DFT results

compound  symmetry  case  observed  method  result
Sr2AgPd3Al4  P-4m2, #115  -  -  LDA (VWN)  density of electronic states g(E) within roughly 0.2 eV on either side of the Fermi level 0.576 states/eV per atom
Sc2NiAlO6  R3  -  -  LDA+U  magnetic moment 0.30 μ_B/atom
MnPt5Sb  P4/mmm, #123  -  -  PBEsol  G_VRH 76.58 GPa; E_Hill 204.4 GPa; elastic stiffness constant C11 282.5 GPa; elastic stiffness constant C12 170.3 GPa; elastic stiffness constant C13 167.6 GPa; elastic stiffness constant C33 279.9 GPa
MgAg2GeSe4  Ama2  -  -  r2SCAN  formation energy -0.43 eV/atom
ScSiTe3  P-31m  -  -  rVV10  directionally averaged hole effective mass (harmonic mean) 0.321 m_e; G_VRH 16.65 GPa; E_Hill 41.68 GPa; elastic stiffness constant C11 74.88 GPa; elastic stiffness constant C12 19.06 GPa
Mg4Pd3Cd  R-3m, #166  -  -  LAK  density of electronic states g(E) within roughly 0.2 eV on either side of the Fermi level 0.348 states/eV per atom
orthorhombic AgCNS  Pnnm  -  volume = 20.16 Å³/atom (diffraction)  r2SCAN  cell volume per atom 20.0 Å^3/atom
ordered In0.3Ga0.1Al0.6As0.6Sb0.4  C2, #5  -  -  HSE06  cell volume per atom 27.0 Å^3/atom
Fe2WCSn  P4/mmm, #123  -  -  optB86b-vdW+SOC  magnetic moment 0.68 μ_B/atom
C7H3BrN4  P21, #4  1.5 GPa  -  RS-DDH  calculated band gap 4.25 eV
Zr3Fe8Zn  R3m  no spin  -  PBEsol  unit-cell parameter a 4.763 Å; lattice constant c 23.38 Å; D_calc 8.521 g cm⁻³; nearest-neighbor distance averaged over all atoms 2.488 Å
Fe7Ni  I4/mmm, #139  -  -  N12  density of electronic states g(E) within roughly 0.2 eV on either side of the Fermi level 1.205 states/eV per atom; spin polarization near the Fermi level -13.17 %; maximum spin magnetic moment on a single atom 2.430 Bohr magnetons